NbAs in I41md (+1.5% biaxial strain in the (100) plane) was studied in DFT (PBE), where its cell volume per atom equals 18 Å^3/atom. Measurements on unstrained NbAs (I41md) find a volume of 17.39 Å³/atom (diffraction).

HfZrSiO6 in No. 3 (+3% axial strain in the [010] direction) was studied in CHGNet 0.3.0+D3(BJ) (machine-learned potential), where its cell volume per atom equals 21 Å^3/atom.

Ni3CoSi4 in No. 146 was studied in DFT (PBE), where its cell volume per atom equals 11 Å^3/atom.

VY2PO8 in No. 119 was studied in DFT (LDA), where its cell volume per atom equals 12 Å^3/atom.

NbBiSr2O6 in No. 123 was studied in DFT (PBE), where its cell volume per atom equals 16 Å^3/atom.

CoTe in No. 194 was studied in LAK, where its cell volume per atom equals 18 Å^3/atom.

Within DFT (PBEsol), ordered SnS0.5Se1.5 in No. 5 is found to have a cell volume per atom of 30 Å^3/atom.

Within PBE+D3(BJ), BiSe3 in No. 160 is found to have a cell volume per atom of 25 Å^3/atom.

Within DFT (PBE), In4BP3As2 in No. 160 is found to have a cell volume per atom of 25 Å^3/atom.

ordered Ba0.5Sr0.5ZrO3 in No. 38 was studied in PET-MAD-S 1.6 (machine-learned potential), where its cell volume per atom equals 15 Å^3/atom.

ordered Ga0.5Al0.5Sb in No. 156 was studied in DFT (LDA), where its cell volume per atom equals 28 Å^3/atom.

RuBiO3 in No. 161 was studied in DFT (PBEsol), where its cell volume per atom equals 12 Å^3/atom.

SnTiBa2O6 in No. 123 (P = 10 GPa) was studied in PET-MAD-S 1.6 (machine-learned potential), where its cell volume per atom equals 13 Å^3/atom.

AlAgTe2 in No. 166 was studied in DFT (PBE), where its cell volume per atom equals 25 Å^3/atom. Experimentally, AlAgTe2 (I-42d) has a volume of 29.31 Å³/atom (diffraction).

InZrCN in P4/mmm was studied in DFT (PBE), where its cell volume per atom equals 13 Å^3/atom.

In3SbP2 in No. 119 (biaxially strained by -1% in the (110) plane) was studied in WC, where its cell volume per atom equals 28 Å^3/atom.

Within DFT (PBEsol), ordered Sn0.5Si0.5Se2 in No. 5 (biaxially strained by -4.5% in the (010) plane) is found to have a cell volume per atom of 29 Å^3/atom.

NiSrSi2O6 in No. 15 was studied in rigid-ion Morse (force field), where its cell volume per atom equals 12 Å^3/atom.

Within MACE-MPA-0 (machine-learned potential), SiPd in No. 119 is found to have a cell volume per atom of 15 Å^3/atom. Experiment gives SiPd (Pnma) a volume of 14.65 Å³/atom (diffraction).

Sn2GeSeTe2 in No. 164 (biaxially strained by +0.8% in the (0001) plane) was studied in BLYP, where its cell volume per atom equals 32 Å^3/atom.

Within DFT (PBE), AlGaYN3 in No. 156 is found to have a cell volume per atom of 11 Å^3/atom.

Within MACE-MPA-0 (machine-learned potential), AgHfGe in No. 189 (P = 2 GPa) is found to have a cell volume per atom of 18 Å^3/atom.

Within DFT (PBE), PbZnCdO4 in No. 51 is found to have a cell volume per atom of 14 Å^3/atom.

Within DFT (PBEsol), TiZrHfN3 in No. 156 (biaxially strained by +1.5% in the (0001) plane) is found to have a cell volume per atom of 11 Å^3/atom.